| formula | space group | system | method | remark | result | lab value |
|---|---|---|---|---|---|---|
| Ag2CdSnSe3S | Cm | - | r²SCAN+rVV10 | - | compression modulus 54 GPa | - |
| Zr5Sn3Si | P63/mcm | (0001) surface | r2SCAN | on (0001), next to Zr | dissociative adsorption barrier of gas-phase CH4 (r2SCAN) 0.163 eV; dissociation barrier of adsorbed CH4 (r2SCAN) 0.49 eV; r2SCAN transition-state energy for CH4 dissociation 0.16 eV; energy of dissociatively adsorbed CH4 with adjacent fragments, using the r²SCAN functional -0.82 eV | - |
| SrPt5Si12 | C2/m | - | a learned potential, on slabs that it relaxed and DFT didn't | - | weighted surface energy ⟨γ⟩ from the Wulff construction (slabs optimised with an ML potential, not with DFT) 1.49 J/m^2; area fraction of the dominant facet family in the Wulff shape (MLIP-relaxed slabs, no DFT relaxation) 15 %; flatness of the equilibrium crystal shape from slabs relaxed with a machine-learning potential rather than DFT 1.17; elongation of the equilibrium crystal shape from slabs relaxed with a machine-learned potential rather than DFT 1.03; equilibrium morphology sphericity (slabs optimised by ML potential, not by DFT) 0.97 | - |
| CsAg2BiS3 | P21/c | - | r²SCAN+rVV10 | - | average volume per atom 26.2 Å3/atom | volume = 26.34 Å³/atom (diffraction) |
| CsDyZnTe3 | Cmcm | - | r2SCAN | - | average volume per atom 36.7 Å3/atom | volume = 35.46 Å³/atom (153 K, diffraction) |
| Ag2GeSeS2 | Cmc21 | - | DD-RSH-CAM with spin-orbit coupling | - | theoretical band gap 1.82 eV | - |
| NaY(SeO4)2 | I-4 | - | r2SCAN | - | net magnetization 0.00 Bohr magnetons per atom | - |
| Hg8Zn7TiO16 | C2/m | - | r²SCANh | - | net magnetization 0.00 Bohr magnetons per atom | - |
| LaMnAl11 | C2/m | - | r2SCAN | - | largest atomic magnetic moment 2.76 Bohr magnetons; volume magnetization μ_0M 0.00 T; modulus of the electron spin polarization P(E_F) 0.00 %; E(lowest non-FM order) − E(FM) -43 meV per magnetic atom | - |
| Ag2Al2Te3S | C2 | - | HSE06+D3 | - | theoretical min. direct gap 2.25 eV; theoretical electronic band gap E_g with SOC included 2.13 eV; theoretical density 5.31 g cm⁻³; E_compound − E_competing phases 46 meV/atom | - |
| MnTi7O8(SO4)8 | P1 | - | r2SCAN | - | average volume per atom 12.9 Å3/atom | - |
| IrCd7In16Ge8As32 | Fmm2 | - | r²SCAN+rVV10 | - | theoretical density 5.71 g cm⁻³; E_compound − E_competing phases 52 meV/atom; cohesion energy 3.18 eV/atom; electronic density of states at the Fermi level N(E_F) 0.02 per eV per atom | - |
| Zr3BN(130) slab | Cmcm | - | r2SCAN | - | E_surf 1.94 J/m^2 | - |
| TiCoNi2(001) slab | Amm2 | - | r2SCAN | - | E_surf 2.56 J/m^2 | - |
| Tm2S3 | P21/m | - | r2SCAN | - | theoretical density 6.52 g cm⁻³; E_compound − E_competing phases 20 meV/atom | density = 6.27 g/cm³ (Ho2S3 type) |
| MoNiB2 | Pnma | - | r2SCAN | - | theoretical band gap 0.00 eV | - |
| ZnSnBiAs(10-11) slab | R3m | - | r²SCAN+rVV10 | - | E_surf 0.54 J/m^2 | - |
| MnCo3Ga4 | P4/mmm | - | r2SCAN | - | largest atomic magnetic moment 3.29 Bohr magnetons; volume magnetization μ_0M 0.22 T; modulus of the electron spin polarization P(E_F) 38 % | - |
| alpha-Zr | P63/mmc | - | r²SCAN+rVV10 | - | shear modulus μ 41 GPa; Young's modulus E 108 GPa | shear modulus = 35.8 GPa (polycrystal), Young's modulus = 95 GPa (298 K, commercial purity, typical value) |
| NdFeRu(011) slab | Imma | - | r²SCAN+rVV10 | - | vacuum work function 2.97 eV | - |
| defect chalcopyrite CdGa2S4 | I-4 | - | r2SCAN | - | electronic dielectric permittivity ε_el (r2SCAN meta-GGA) 5.43 | electronic permittivity = 6.2 (along c, 300 K) |
| Cu3Ga3Te4Se2 | C2 | Ag dopant on a Cu site | the study of a defect (r²SCAN+rVV10, against HSE06's band edges) | - | defect formation energy for a midgap Fermi level, minimized over the allowed atomic chemical potentials 0.11 eV | - |
| Dy4CrGa12 | Im-3m | - | r2SCAN | - | shear modulus μ 51 GPa; Young's modulus E 126 GPa | - |
| (NH4)2C4O6N8·2H2O | P-1 | - | r²SCAN+rVV10 | - | formation energy from the elements -0.38 eV/atom | - |